Computed values

At the SG4 level, MoRu3Ge2 (P4/mmm) shows a volume per atom of 13.7 A^3/atom.
According to r2SCAN, IrPdCuAl (F-43m) has an a-axis length of 5.974 Å, a crystal density of 12.12 g/cc and a ⟨d_NN⟩ of 2.587 Å.
At the r2SCAN+D3(BJ) level, Mg5C (R-3m) shows a softest optical mode frequency at q = 0 (negative if unstable) of 77.19 cm⁻¹.
At the r2SCAN level, trichromium silicide (Pm-3n) (-2% (111) biaxial strain) shows a softest optical mode frequency at q = 0 (negative if unstable) of 225.4 cm⁻¹.
At the r2SCAN level, hafnium(IV) oxide (P4_2/nmc) (remark: without LO-TO splitting) shows a maximum zone-center phonon frequency (no LO-TO splitting) of 676 cm⁻¹. When HfO2 (P21/c) is measured, the highest zone-centre phonon is 773 cm⁻¹ (Raman scattering).
According to r2SCANh, ordered Mg0.5Cd0.5S (P-4m2) has a calculated minimum direct energy gap of 3.229 eV.
At the HSE06 level, Mg4PtAgGe2 (P-6m2) shows a N(E) within ~0.2 eV of E_F of 0.278 states/eV per atom.
At the PBEsol level, NaBO2 (Cmc21) (-3% uniaxial strain along [010]) (remark: without LO-TO splitting) shows a maximum zone-center phonon frequency (no LO-TO splitting) of 1446 cm⁻¹.
According to r2SCAN, Ca2Rh3As (R-3m) (+1% biaxial strain in the (0001) plane, other dimensions held) has a ⟨d_NN⟩ of 2.682 Å, a shortest center-to-vertex distance in the Rh coordination polyhedron of 2.558 Å and a maximum first-shell bond length around rhodium of 3.180 Å.
According to r2SCAN, HfTi2C3 (P3m1) has a volume per atom of 14.0 A^3/atom.
At the PBEsol level, Mo2Si (I4/mcm) shows a softest optical mode frequency at q = 0 (negative if unstable) of 142.1 cm⁻¹.
At the PET-MAD-S 1.6 (machine-learned potential) level, In5As3Sb2 (Imm2) shows a softest optical mode frequency at q = 0 (negative if unstable) of 39.25 cm⁻¹, an average κ_L at room temperature of 9.802 W/m-K and a direction-averaged lattice contribution to the thermal conductivity at room temperature with every element isotopically pure of 9.823 W/m-K.
According to r2SCAN, Ba2TaNO3 (Cmcm) (remark: without LO-TO splitting) has a maximum zone-center phonon frequency (no LO-TO splitting) of 929 cm⁻¹.
According to LDA, Cu2HgSnSe3Te (Cm) (-1.5% (010) biaxial strain) has a N(E) within ~0.2 eV of E_F of 0.086 states/eV per atom, a ΔE vs. the undeformed cell of 3.069 meV per atom and a mean in-plane stress σ_∥ (positive = tensile) of -1.308 GPa.
At the LDA level, CaRhCoP2 (I-4m2) (remark: doubtful: it includes the strain energy of another functional's geometry) shows an E_form of -0.99 eV/atom.
According to WC, Ti2MoAlC2 (P3m1) (remark: doubtful: it includes the strain energy of another functional's geometry) has an E_form of -0.65 eV/atom.
At the MACE-MPA-0 (machine-learned potential) level, ordered SnS0.25Te0.75 (C2/m) shows a volume per atom of 30.7 A^3/atom.
According to MS-B86bl, TaTi3Sb2P2 (P3m1) has an E_form of -0.79 eV/atom.
At the BLYP level, CuTl3P2Te2 (P-4m2) (at the lattice parameters of CuIn3P2Te2) shows a calculated band gap of 0.00 eV.
According to LDA, NaIrTe2 (P6_3/mmc) (+1.5% (0001) biaxial strain) has a ΔE vs. the undeformed cell of 4.135 meV per atom and a mean in-plane stress σ_∥ (positive = tensile) of 1.734 GPa.
At the PBEsol level, VRuPtAu (Pmmm) (+3% biaxial strain in the (100) plane) shows a net spin moment of 0.10 μ_B/atom.
According to r2SCAN+SOC, VAu (P4/mmm) has a volume per atom of 15.1 A^3/atom.
At the r2SCAN level, ordered Rb0.8K0.2H (R-3m) (-3% (0001) biaxial strain) shows a ΔE vs. the undeformed cell of 3.860 meV per atom and a mean in-plane stress σ_∥ (positive = tensile) of -0.821 GPa.
According to optPBE-vdW, Na2Hg2TeSe (C2/m) has an E_form of -0.53 eV/atom.
At the LAK level, Ge3S2Se4 (P-3m1) (remark: doubtful: it includes the strain energy of another functional's geometry) shows an E_form of -0.09 eV/atom.
According to HSE06, PtAl4Ge (P4/mmm) has a calculated band gap of 0.00 eV.
At the PET-OMAD-S (machine-learned potential) level, TaRu2Ti (Fm-3m) (remark: without LO-TO splitting) shows a maximum zone-center phonon frequency (no LO-TO splitting) of 236 cm⁻¹.
At the AK13 level, ordered Ge0.2Si0.8C (Imm2) (remark: doubtful) shows a m_h* (harmonic average over directions) of 0.575 m_e.
At the HSE06 level, caesium silver bismuth bromide double perovskite (+1.5% (001) biaxial strain, out-of-plane dimension fixed) shows a ⟨d_NN⟩ of 3.099 Å, a shortest center-to-vertex distance in the Ag coordination polyhedron of 2.842 Å and a maximum first-shell bond length around silver of 2.923 Å.
According to r2SCAN, tantalum digermanide (P4/nmm) has a ρ_ph(300 K) in the ab plane of 20.81 micro-ohm cm, a c-axis ρ_e-ph at room temperature of 73.72 micro-ohm cm, an EPC constant λ of 0.425 and an electronic MFP λ_e (T = 300 K) of 6.438 nm. In the lab, TaGe2 (CrSi2 type, P6222) shows a resistivity of 35 μΩ cm (298 K). In the lab, TaGe2 (P6222) shows a resistivity of 70.5 μΩ cm (298 K).
According to PBEsol, Zr2Si2TeSe (P4mm) (+2% (110) biaxial strain, out-of-plane dimension fixed) has a N(E) within ~0.2 eV of E_F of 0.111 states/eV per atom, a ΔE vs. the undeformed cell of 10.10 meV per atom and a mean in-plane stress σ_∥ (positive = tensile) of 3.837 GPa.
At the r2SCAN level, K3H3Br2ClI3 (P1) shows a highest Γ-point phonon frequency of the simulation cell of 2112 cm⁻¹ and an enthalpy of mixing ΔH_mix from the Pm end members KHClI and KHBrI of 0.069 meV per atom.